According to PBE+D3(BJ), WMoO4 (tungsten molybdenum oxide) [Cm, No. 8] (at 1 GPa) (remark: doubtful) has an electron band mass of 0.65 m_0.

At the PBEsol level, VMgAs (vanadium magnesium arsenide) [C2, No. 5] (on the lattice of VInAs) shows a mean density of states in a window of roughly ±0.2 eV centred on EF of 0.856 states/eV per atom.

According to PBE+D3(BJ), HfPtS4 (hafnium platinum sulfide) [P2/m, No. 10] has a shortest Pt–neighbor distance in the first coordination shell of 2.415 Å and a first-shell Pt bond distance (max.) of 2.439 Å.

At the r²SCAN level, intermetallic AlW3Mo4 [P2, No. 3] (+2.4% shear strain between [010] and [100]) shows a mean density of states in a window of roughly ±0.2 eV centred on EF of 0.513 states/eV per atom, an energy difference ΔE with respect to the unstrained lattice of 3.122 meV/atom and a tangential stress of 2.688 GPa.

According to SevenNet-0 (machine-learned potential), HfZr3O8 (hafnium zirconium oxide) [I-42m, No. 121] has a V/N of 11.6 A^3/atom.

According to PBEsol, w-boron nitride [P6_3mc, No. 186] (-1% uniaxial strain along [11-20]) has a V/N of 5.8 A^3/atom. Measurements on unstrained BN (F-43m) find a volume of 5.91 Å³/atom (diffraction).

At the LDA level, TaNb5CN5 [P3m1, No. 156] shows a mean density of states in a window of roughly ±0.4 eV centred on EF of 0.446 states/eV per atom.

According to r²SCAN, HfZrWC (hafnium zirconium tungsten carbide) [P-6m2, No. 187] (-3% uniaxial strain along [0001], other dimensions held) has a mean nearest-neighbour distance of 2.398 Å, a shortest Zr–neighbor distance in the first coordination shell of 3.031 Å and a first-shell Zr bond distance (max.) of 3.164 Å.

According to rev-vdW-DF2, a sheet of GeSb2S4 (-0.5% biaxial strain in its plane) has a mean nearest-neighbour distance of 2.652 Å, a geometric thickness (center to center of the outermost atoms) of 10.11 Å, a shortest Ge–neighbor distance in the first coordination shell of 2.505 Å and a first-shell Ge bond distance (max.) of 2.505 Å.

At the PBE level, intermetallic MnFe3 [C2/m, No. 12] (+4.5% uniaxial strain along [001]) shows a V/N of 11.3 A^3/atom.

According to PET-OMat-S (machine-learned potential), MgTe3 (magnesium telluride) [P-42_1m, No. 113] has a Voigt–Reuss–Hill shear modulus of 8.58 GPa, a Young's modulus (Voigt–Reuss–Hill average) of 22.10 GPa, an elastic stiffness constant C11 of 53.54 GPa, an elastic stiffness constant C12 of 25.40 GPa, an elastic stiffness constant C13 of 6.29 GPa and an elastic stiffness constant C33 of 14.52 GPa.

According to SevenNet-0 (machine-learned potential), PbSrRu2O6 [P4mm] (remark: without LO-TO splitting) has a highest Γ-point phonon frequency of 493 cm-1.

At the PBE+U level, Ba3PtCrO6 (barium platinum chromium oxide) [C2/c, No. 15] shows a net magnetic moment μ of 0.00 μB per atom.

According to GFN1-xTB (tight binding), rutile (titanium dioxide) (+1.5% biaxial strain in the (001) plane) has an electron band mass of 1.18 m_0. Experimentally, unstrained TiO2 (anatase, I41/amd) has an electron mass of 1 m_e (single crystal).

According to PBE+U, Ba2FeGaF9 (barium iron gallium fluoride) [P2_1, No. 4] has a ΔHf of -3.47 eV per atom.

At the PW91 level, Hf2TiO6 (hafnium titanium oxide) [P-3m1, No. 164] (on the lattice of Hf2ZrO6) shows a calculated smallest valence-to-conduction band gap at the same k-point of 1.794 eV.

At the HSE06@PBE level, SnAl2SiO6 [R3, No. 146] (on the lattice of SnAl2GeO6) shows a calculated electronic band gap of 3.02 eV.

According to SevenNet-0+D3(BJ) (machine-learned potential), α-cesium lead triiodide has a ΔHf of -1.27 eV per atom. Experiment gives CsPbI3 (Pnma) a formation enthalpy of -538.9 kJ/mol, or -1.117 eV/atom (solution calorimetry in DMSO).

According to GFN1-xTB (tight binding), a sheet of ZrSe2 (+6% uniaxial strain in its plane, at right angles to a shortest lattice vector) has a calculated smallest valence-to-conduction band gap at the same k-point of 0.558 eV.

At the GLLB-SC level, MgCd2HgTe4 (magnesium cadmium mercury telluride) [Cm, No. 8] shows a calculated smallest valence-to-conduction band gap at the same k-point of 1.497 eV.

According to PBE0, InGaP2 (indium gallium phosphide) [P-4m2, No. 115] (on the lattice of InGaAs2) has a calculated smallest valence-to-conduction band gap at the same k-point of 1.944 eV. Experimentally, unstrained InGaP2 (alloy, F-43m) has a band gap of 1.9 eV (295 K).

According to PBEsol, NaTl-type lithium aluminide has a mean density of states in a window of roughly ±0.2 eV centred on EF of 0.183 states/eV per atom and an avg. Fermi velocity vF of 5.594 10⁵ m/s.

At the PBE level, Hf2NbCN2 [Imm2, No. 44] shows a V/N of 11.6 A^3/atom.

At the RPBE level, Rb3MnF6 [I4/mmm] (remark: doubtful: it includes the strain energy of another functional's geometry) shows a ΔHf of -2.56 eV per atom.